* La3RhSi3 in C2/m: r2SCAN average volume per atom 23.8 Å³ per atom
* cubic KAlO2: r2SCAN average volume per atom 15.9 Å³ per atom; vs measured: KAlO2 (Pbca): volume = 14.35 Å³/atom (300 K, diffraction)
* Ca2Cu4Ga5 in Immm: r2SCAN average volume per atom 17.4 Å³ per atom
* C4H10N4S2 in #14: r2SCAN+rVV10 average volume per atom 10.5 Å³ per atom; vs measured: volume = 10.85 Å³/atom (123 K, diffraction)
* Ta6MoOs in I4/mmm: r2SCAN average volume per atom 17.1 Å³ per atom
* ScZrTiIn in #129: r2SCAN average volume per atom 21.2 Å³ per atom
* TaV2AuN in #123: r2SCAN average volume per atom 13.7 Å³ per atom
* ordered Zr0.75Ti0.25Mn2 in #156: r2SCAN average volume per atom 16.1 Å³ per atom
* RbAg2AsSe4 in #23: r2SCAN+rVV10 average volume per atom 27.4 Å³ per atom
* M-SbOF: r2SCAN+rVV10 average volume per atom 16.1 Å³ per atom; vs measured: SbOF (Pnma): volume = 16.62 Å³/atom (diffraction)
* La2Rh2Sb in #127: r2SCAN average volume per atom 23.2 Å³ per atom
* Rh3PtIn4 in #139: r2SCAN average volume per atom 16.8 Å³ per atom